First-principles data

Within PBEsol, HfTi2SiC4 (P3m1) (+0.8% equibiaxial strain in (0001)) (remark: without LO-TO splitting) is found to have a highest Γ-point phonon frequency of 799 cm^-1.
zinc blende ZnS (F-43m) (-1% equibiaxial strain in (110)) was studied in LDA+U, where its calculated Eg equals 2.92 eV. When unstrained ZnS (sphalerite, F-43m) is measured, the band gap is 3.6 eV (at Γ).
TeP2O6F2 (P-3) (+0.5% biaxial strain in the (0001) plane) was studied in rVV10 (remark: without LO-TO splitting), where its highest Γ-point phonon frequency equals 1000 cm^-1.
Ga3NPAs (Imm2) was studied in r2SCAN, where its polycrystalline transverse sound velocity equals 3.467 km/s and its Debye temperature ΘD from the average sound velocity equals 439.9 K.
Within HISS, B2 PdAl (Pm-3m) (+1.2% biaxial strain in the (001) plane) is found to have a density of states within about 0.2 eV of the Fermi energy of 0.245 states/eV per atom and an average Fermi velocity of 13.42 10⁵ m/s.
Within PBEsol, Ti4Mg3 (P6/mmm) is found to have a volume per atom of 18.3 Å³ per atom.
Within vdW-DF-cx, NbW3Se7Te (P3m1) is found to have a volume per atom of 21.0 Å³ per atom.
Within HSE06+BSE, Cs2RbAsF6 (Fm-3m) (under uniaxial strain of +0.8% in the [110] direction) is found to have a binding energy of the first direct exciton of 1.439 eV, a spectral position of the lowest-energy bright exciton of 4.372 eV and a BSE refractive index at 589 nm of 1.666.
Within PET-OMAD-S (machine-learned potential), ordered Mg0.5Zn0.5O (P4/nmm) (under uniaxial strain of +1.5% in the [100] direction) is found to have a directionally averaged lattice thermal conductivity κL at 300 K of 8.741 W/(m K), a lattice thermal conductivity perpendicular to the c axis at 300 K of 8.949 W/(m K), a c-axis κ_lat at 300 K of 8.325 W/(m K) and an average κL at 300 K (isotopically pure) of 8.866 W/(m K).
Within r2SCAN, ZrNi6Al (P4/mmm) (under an applied pressure of 4 GPa) is found to have a softest optical mode frequency at q = 0 (negative if unstable) of 147.2 cm^-1.
NbSe2H (R3m) was studied in PET-MAD-S 1.6+D3(BJ) (machine-learned potential), where its compression modulus equals 45 GPa.
ordered Nb0.4Ta0.6 (C2/m) was studied in mBEEF, where its volume per atom equals 17.4 Å³ per atom.
NbRuNiCu (Pmmm) was studied in PBEsol (remark: doubtful: the average over energy may be far from the value at the Fermi level itself, and can even change the other way), where its density of states within about 0.2 eV of the Fermi energy equals 0.273 states/eV per atom.
KNO3 (R3m) (+0.5% equibiaxial strain in (10-10)) was studied in r2SCAN, where its calculated Eg equals 3.52 eV.
Within HSE06, ZrMo2N3 (P4/mmm) is found to have a density of states within about 0.4 eV of the Fermi energy of 0.510 states/eV per atom.
Within MACE-MPA-0 (machine-learned potential), KNO2 (Amm2) (remark: doubtful: it relaxed to a cell whose proportions differ from the given one's by over 8%) is found to have a volume per atom of 17.9 Å³ per atom. Measurements on KNO2 (Cm) find a volume of 18.41 Å³/atom (diffraction).
Within SevenNet-0 (machine-learned potential), PdCuNiSn2 (P3m1) is found to have a ΔHf of -0.20 eV per atom.
Within r2SCAN, Ca2PdZn2 (C2/m) is found to have a volume per atom of 21.8 Å³ per atom.
Within SevenNet-l3i5 (machine-learned potential), CsRbOsO2F4 (Cm) (+1.5% equibiaxial strain in (001)) is found to have a volume per atom of 19.2 Å³ per atom.
Pb2AlTaO6 (Fm-3m) was studied in SevenNet-0+D3(BJ) (machine-learned potential), where its softest optical mode frequency at q = 0 (negative if unstable) equals -32.44 cm^-1.
Within r²SCANh, CuIrS2 (P21/m) (remark: doubtful) is found to have a calculated Eg of 1.83 eV.
Na6OTe2 (P-3m1) was studied in DSH, where its calculated smallest valence-to-conduction band gap at the same k-point equals 3.225 eV.
Li4NCl (R-3m) (-0.5% biaxial strain in the (0001) plane) was studied in LDA (remark: doubtful), where its directional harmonic mean hole mass ⟨1/mh*⟩⁻¹ equals 0.975 m_e.
Cd4LaY (F-43m) was studied in mBEEF, where its volume per atom equals 24.9 Å³ per atom.